{"formula": "Ta2NbIr", "sg": "Fm-3m, cubic", "case": "(110) facet, t_film = 4.5 Å", "xc": "PBEsol", "theoretical band gap [eV]": 0.00}
{"formula": "GeSiO4", "sg": "P2/c", "case": "(001) surface, 7.0 Å film", "xc": "r2SCAN", "theoretical band gap [eV]": 3.56}
{"formula": "Ta3CN2", "sg": "Amm2, orthorhombic", "case": "(010) facet, t_film = 9.2 Å", "xc": "PBEsol", "theoretical band gap [eV]": 0.00}
{"formula": "SiGe", "sg": "C2/c", "case": "(001) surface, 11.1 Å film, hydrogen-capped", "experiment": "Si0.5Ge0.5 (alloy, amorphous): optical gap 1.45 eV (film, hydrogenated a-Si,Ge:H, about 50 at.% Ge, glow discharge, Tauc plot)", "xc": "HSE06@PBE", "theoretical band gap [eV]": 1.74}
{"formula": "LuTlAsCl", "sg": "R3m", "case": "sheet, 2 layers", "xc": "HSE06@PBE", "theoretical band gap [eV]": 1.85}
{"formula": "TaVH", "sg": "Cm, monoclinic", "case": "(010) facet, t_film = 8.1 Å", "xc": "PBEsol", "theoretical band gap [eV]": 0.00}
{"formula": "NiCu6", "case": "slab cut parallel to the (001) plane, approximately 8 Å thick, {311} in cubic notation", "xc": "PBEsol", "theoretical band gap [eV]": 0.00}
{"formula": "monoclinic NiP2", "sg": "C2/c", "case": "(001) surface, 12.1 Å film", "experiment": "bulk NiP2 (monoclinic, C2/c): band gap 0.5 eV (polycrystal, thermal gap, extrapolated to 0 K, resistivity versus temperature)", "xc": "HSE06", "remark": "doubtful", "theoretical band gap [eV]": 0.00}
{"formula": "In3Al3SbP2As3", "sg": "P31m, trigonal", "case": "(10-10) facet, t_film = 12.4 Å", "xc": "HSE06@PBE", "theoretical band gap [eV]": 1.73}
{"formula": "ordered PbSe0.8Te0.2", "sg": "C2/m, monoclinic", "case": "(110) facet, t_film = 8.2 Å", "xc": "WC", "theoretical band gap [eV]": 0.87}
{"formula": "InGaO3", "sg": "R-3, rhombohedral", "case": "(0001) facet, t_film = 19.1 Å", "experiment": "bulk InGaO3 (β-Ga2O3 type, C2/m): band gap 3.3 eV (approximate)", "xc": "PBE0@PBE", "theoretical band gap [eV]": 3.73}
{"formula": "3R-tungsten(IV) sulfide", "case": "ultrathin sheet, 2-layer stack", "experiment": "WS2 (R3m): optical gap 1.95 eV (film, 1 layer, 295 K, micro-photoluminescence peak)", "xc": "HSE06@PBE", "theoretical band gap [eV]": 1.89}
{"formula": "Ni3Ga4", "sg": "C2/m, monoclinic", "case": "(001) facet, t_film = 9.1 Å", "xc": "PBE", "theoretical band gap [eV]": 0.00}
{"formula": "SnSSe", "sg": "P3m1, trigonal", "experiment": "SnSSe (alloy, P-3m1): band gap 1.59 eV (nanostructure, diffuse reflectance)", "xc": "LDA (VWN)", "theoretical band gap [eV]": 0.43}
{"formula": "InAl2N3", "sg": "P3m1, trigonal", "case": "(11-20) facet, t_film = 6.5 Å", "xc": "PBE", "theoretical band gap [eV]": 1.22}
{"formula": "orthorhombic perovskite sodium metaantimonate", "experiment": "NaSbO3 (ilmenite, R-3): band gap 3.6 eV", "xc": "HSE06@PBE", "theoretical band gap [eV]": 2.49}